According to DFT-PBEsol, trigonal ordered Mg0.5Cd0.5S (P3m1) (uniaxial strain ε = -2% along [11-20]) (remark: without LO-TO splitting) has a highest optical phonon frequency at Γ of 335 cm-1. At the DFT-PBE level, monoclinic C1 Ca4 I2 S1 (C2/m) shows a V/N of 27.0 Å^3/atom. According to DFT-PBE, Na3Ag2Cl5 (C2/m) (+1.5% uniaxial strain along [001]) has a longest Ag–neighbour distance in the first coordination sphere of 2.820 Å and an average transverse strain of -0.517 %. At the DFT (r2SCAN) level, rhombohedral Cd2 S4 Se1 Zn3 (R3m) (external pressure of 0.5 GPa) shows a V/N of 22.3 Å^3/atom. According to PBE+D3(BJ), hexagonal C7 Pb1 (P-6m2) (remark: doubtful) has an average DOS within approximately ±0.2 eV of the Fermi level of 0.128 states/eV per atom. At the DFT (LDA) level, orthorhombic O4 Sb1 Ta1 (Cmmm) shows a theoretical minimum direct band gap of 0.817 eV. When O4 Sb1 Ta1 (Pna21) is measured, the band gap is 3.7 eV (powder, diffuse reflectance). At the DFT-PBEsol level, cubic Ca1 O6 Sr1 Zr2 (Fm-3m) shows a me* of 0.49 mₑ. According to PET-OMat-S (machine-learned potential), tetragonal Ge5 Pb3 Sn2 (I-4m2) has a G_Hill of 21.89 GPa, a VRH-averaged elastic modulus E of 55.65 GPa, a C11 of 74.53 GPa, a C12 of 16.63 GPa, a C13 of 30.92 GPa and a C33 of 58.49 GPa. According to DFT-PBE, tetragonal strontium tin oxide (P4/mbm) has a theoretical band gap Eg of 1.38 eV. In the lab, SrSnO3 (perovskite, Pnma) shows an optical gap of 4.06 eV. According to GLLB-SC, monoclinic As1 Ga3 In1 P3 (Cm) has a theoretical band gap Eg of 1.78 eV. According to DFT (r2SCAN), monoclinic Li1 P1 S3 (C2/m) (uniaxial strain ε = +2% along [010]) has a theoretical band gap Eg of 2.07 eV. At the DFT-PBEsol level, rhombohedral Bi1 Li1 O6 Pb2 (R3) (remark: doubtful) shows a me* of 2.29 mₑ. According to PET-MAD-S 1.6 (machine-learned potential), hexagonal tungsten monophosphide (P-6m2) has a G_Hill of 130.5 GPa, a VRH-averaged elastic modulus E of 334.1 GPa, a C11 of 374.3 GPa, a C12 of 144.8 GPa, a C13 of 198.6 GPa and a C33 of 486.6 GPa. At the DFT (LDA) level, NiAs-type MnSe (P63/mmc) (+2% biaxial strain in the (0001) plane) shows a maximum site-projected spin moment of 3.954 Bohr magnetons, a strain energy per atom of 5.140 meV/atom and an average in-plane stress (tensile positive) of 2.249 GPa. According to DFT (LDA), Co5Cu (P-62m) has an average DOS within approximately ±0.2 eV of the Fermi level of 0.816 states/eV per atom, a spin polarization around the Fermi energy of -59.16 % and a maximum site-projected spin moment of 1.537 Bohr magnetons. According to DFT-PBE, periclase (magnesium monoxide) (remark: without LO-TO splitting) has a highest optical phonon frequency at Γ of 365 cm-1. In experiments on it, the highest zone-centre phonon is 396.5 cm⁻¹ (rocksalt, single crystal, 295 K, infrared reflectance). According to PET-OMat-S (machine-learned potential), δ′-niobium(III) nitride (-1% equibiaxial strain in (0001)) has a minimum optical phonon frequency ω_min at the Γ point (imaginary modes negative) of 193.8 cm-1. According to PET-OMAD-S (machine-learned potential), monoclinic Ge4 Pd1 Pt3 (Pm) (+0.75% equibiaxial strain in (010)) has a strain energy per atom of 0.770 meV/atom and an average in-plane stress (tensile positive) of 1.064 GPa. According to DFT (LDA), orthorhombic ordered Sc0.875Al0.125N (Cmmm) has an E_f of -2.19 eV atom⁻¹. At the HSE06@PBE level, orthorhombic As1 K4 Li2 P1 (Amm2) (-3% equibiaxial strain in (001)) shows a theoretical minimum direct band gap of 1.758 eV. At the hybrid DFT (HSE06) level, tetragonal Ba3 Hf1 O9 Ti2 (P4/mmm) (external pressure of 15 GPa) shows a theoretical minimum direct band gap of 3.383 eV. According to PBE+D3, rhombohedral As1 H1 Se3 (R-3) has an E_f of 0.24 eV atom⁻¹. At the TPSS level, an isolated sheet of ordered WS0.5Se1.5 (uniaxial ΔL/L0 = +1.6% along the in-plane direction orthogonal to a shortest lattice vector) shows a me* of 0.36 mₑ. At the GFN1-xTB (tight binding) level, trigonal platinum disulphide (P-3m1) (+1% equibiaxial strain in (0001)) shows a strain energy per atom of 0.288 meV/atom and an average in-plane stress (tensile positive) of 0.378 GPa. According to PBE+U, orthorhombic Fe2 Mn1 O5 (Cmcm) has a maximum site-projected spin moment of 4.320 Bohr magnetons. At the DFT-PBE level, orthorhombic ordered InP0.25As0.75 (Pmm2) (remark: without LO-TO splitting) shows a highest optical phonon frequency at Γ of 288 cm-1. At the PBE0@PBE level, rhombohedral Bi1 Sb1 Se1 Te2 (R3m) (+1.2% equibiaxial strain in (0001)) (remark: doubtful: the step to a band edge, which was taken from another method's bands, may not hold here) shows a theoretical minimum direct band gap of 0.315 eV. According to DFT-PBEsol, Eu2GaAl3 (R-3m) (-0.75% biaxial strain in the (0001) plane) has a magnetization M of 2.32 μB per atom. At the SevenNet-0 (machine-learned potential) level, monoclinic Ag1 Al2 Cu1 (Cm) shows an E_f of -0.12 eV atom⁻¹. At the DFT (LDA) level, trigonal Al2 In1 N4 Sc1 (P3m1) (external pressure of 6 GPa) shows a mean electronic dielectric constant ε∞ of 5.816. At the DFT-PBEsol level, monoclinic ordered Zr0.5Ti0.5O2 (Cm) (uniaxial strain ε = -0.8% along [010]) shows a longest O–neighbour distance in the first coordination sphere of 2.291 Å and an average transverse strain of 0.223 %. According to MACE-MPA-0 (machine-learned potential), monoclinic ordered Sn0.375Si0.125Ge0.5 (Cm) (+0.5% equibiaxial strain in (001)) has a V/N of 27.5 Å^3/atom.